{"formula": "Pt2Ni", "sg": "Immm", "case": "ISPIN = 1", "xc": "WC", "theoretical band gap Eg [eV]": 0.00}
{"formula": "Ca2SrAl2As4", "sg": "C2/m", "xc": "GGA-PBEsol", "shortest As–X distance (X in the first shell) [angstrom]": 2.442, "maximum first-shell bond length around arsenic [angstrom]": 2.575}
{"formula": "calcium scandate (CaSc2O4)", "sg": "Pnma", "case": "uniaxial strain ∥ [010]: +4.5%", "xc": "GGA-PBEsol", "theoretical band gap Eg [eV]": 3.43}
{"formula": "Al2B2N3As", "sg": "Imm2", "xc": "r²SCAN+rVV10", "theoretical band gap Eg [eV]": 1.61}
{"formula": "Ba3La6Fe2Co", "sg": "P-31m", "xc": "HSE", "theoretical band gap Eg [eV]": 0.00}
{"formula": "La2AgPb", "sg": "Fm-3m", "xc": "SG4", "mean density of states in a window of roughly ±0.2 eV centred on EF [states/eV per atom]": 1.032, "mean Fermi velocity ⟨vF⟩ [10⁵ m/s]": 2.322, "Voigt–Reuss–Hill shear modulus [GPa]": 14.92, "E_VRH [GPa]": 41.09, "stiffness matrix element C11 [GPa]": 65.76, "stiffness matrix element C12 [GPa]": 51.00}
{"formula": "phosphorus trifluoride (PF3)", "sg": "Ama2", "xc": "rev-vdW-DF2", "median optical transition energy [eV]": 10.86}
{"formula": "Ba4MgAgSn4", "sg": "Cm", "xc": "vdW-DF2", "mean density of states in a window of roughly ±0.2 eV centred on EF [states/eV per atom]": 0.476}
{"formula": "Ba2Sc2O5", "sg": "Pbam", "case": "pressure: 8 GPa", "xc": "HSE", "average volume per atom [Å^3/atom]": 14.6}
{"formula": "Hf2ZrSnS8", "sg": "P1", "xc": "r²SCANh", "theoretical band gap Eg [eV]": 1.53}
{"formula": "HfV2N2", "sg": "Immm", "case": "fixed HfTi2N2 cell", "xc": "r²SCAN", "Debye temperature ΘD from the average sound velocity [K]": 467.3}
{"formula": "CdMnGe", "sg": "P4/nmm", "xc": "HSE", "heat of formation [eV/atom]": -0.02}
{"formula": "MgMnRu2", "sg": "R-3m", "case": "+3% equibiaxial strain in (0001), other strain components zero", "xc": "GGA-PBEsol", "theoretical band gap Eg [eV]": 0.00}
{"formula": "TiVCr2N4", "sg": "Pmmm", "xc": "PET-OMat-S (machine-learned potential)", "Voigt–Reuss–Hill shear modulus [GPa]": 118.2, "E_VRH [GPa]": 305.4, "Hill-averaged Poisson ratio": 0.292, "polycrystalline longitudinal elastic wave velocity vl [km s⁻¹]": 8.206, "polycrystalline transverse sound velocity [km s⁻¹]": 4.448, "Debye temperature ΘD from the average sound velocity [K]": 710.6}
{"formula": "ordered Mg0.5Zn0.5Se", "sg": "P-6m2", "case": "uniaxial strain ∥ [0001]: +2%", "xc": "PET-MAD-S 1.6+D3(BJ) (machine-learned potential)", "lowest ω_opt(Γ) (< 0 if imaginary) [cm^-1]": -116.4}
{"formula": "LuVF6", "sg": "Fm-3m", "xc": "GGA-PBEsol", "spin polarisation near the Fermi level [%]": 100, "largest on-site spin moment [μB]": 1.808}
{"formula": "ZrVN2", "sg": "P3m1", "xc": "GGA-PBEsol", "mean density of states in a window of roughly ±0.4 eV centred on EF [states/eV per atom]": 0.640}
{"formula": "strontium stannate (SrSnO3)", "sg": "P4/mbm", "xc": "r²SCAN", "average volume per atom [Å^3/atom]": 13.3, "measured": "SrSnO3 (Pnma): volume = 13.13 Å³/atom (diffraction)"}
{"formula": "Ti2NbN3", "sg": "Immm", "case": "-1% biaxial strain parallel to (010)", "xc": "r²SCAN", "lattice constant a [angstrom]": 3.001, "unit cell dimension b [angstrom]": 4.319, "c-axis lattice parameter [angstrom]": 9.059, "theoretical density [g cm⁻³]": 6.524, "mean nearest-neighbour distance [angstrom]": 2.105, "shortest N–X distance (X in the first shell) [angstrom]": 2.088}
{"formula": "Li7Ag2", "sg": "P-31m", "xc": "r²SCAN", "average volume per atom [Å^3/atom]": 17.6}
{"formula": "Ag2ZnBr2I2", "sg": "P1", "xc": "LDA", "average volume per atom [Å^3/atom]": 29.2}
{"formula": "Rh2NiAl4", "sg": "R-3m", "case": "-3% biaxial strain in the (0001) plane", "xc": "GGA-PBEsol", "average volume per atom [Å^3/atom]": 13.6}
{"formula": "Pd4Ni", "sg": "R-3m", "case": "ISPIN = 1", "xc": "LDA", "remark": "doubtful: it includes the strain energy of another functional's geometry", "relative energy E_rel (FM-initialized state taken as zero) [meV per Ni atom]": 37.22}
{"formula": "TaW3Se8", "sg": "Imm2", "case": "+0.5% uniaxial strain along [100]", "xc": "LDA", "mean density of states in a window of roughly ±0.4 eV centred on EF [states/eV per atom]": 0.282}
{"formula": "ordered LiSn0.5Ge0.5S2", "sg": "Cm", "case": "-0.5% biaxial strain parallel to (100)", "xc": "HSE", "remark": "doubtful", "harmonic mean of the directional hole effective masses [m_e]": 0.638}
{"formula": "Ti2Se3", "sg": "R-3m", "case": "uniaxial strain ∥ [11-20]: +2%", "xc": "optB88-vdW", "mean density of states in a window of roughly ±0.2 eV centred on EF [states/eV per atom]": 1.024, "strain-induced change in total energy [meV atom⁻¹]": 2.040, "σ_uniaxial (tensile > 0) [GPa]": 1.795}
{"formula": "In3Al2BP6", "sg": "P3m1", "case": "at 3 GPa", "xc": "HSE", "theoretical minimum vertical band gap [eV]": 0.620}
{"formula": "ordered SrTa0.5Nb0.5NO2", "sg": "P4cc", "xc": "DD-RSH-CAM", "theoretical band gap Eg [eV]": 3.42}
{"formula": "Pb4Zn3Te7", "sg": "R3m", "xc": "GGA-PBEsol", "heat of formation [eV/atom]": -0.25}
{"formula": "NiZrO3", "sg": "R-3", "xc": "PBEsol0", "largest on-site spin moment [μB]": 1.721}
{"formula": "CdSnAsSb", "sg": "Cc", "xc": "MACE-MPA-0 (machine-learned potential)", "Voigt–Reuss–Hill shear modulus [GPa]": 12.33, "E_VRH [GPa]": 33.60, "Hill-averaged Poisson ratio": 0.362, "polycrystalline longitudinal elastic wave velocity vl [km s⁻¹]": 3.235, "polycrystalline transverse sound velocity [km s⁻¹]": 1.502, "Debye temperature ΘD from the average sound velocity [K]": 157.8}
{"formula": "thortveitite-type magnesium pyroarsenate", "case": "uniaxial strain ∥ [010]: +2%", "xc": "PET-OMat-S (machine-learned potential)", "average volume per atom [Å^3/atom]": 12.4, "measured": "unstrained Mg2As2O7 (C2/m): volume = 11.77 Å³/atom (diffraction)"}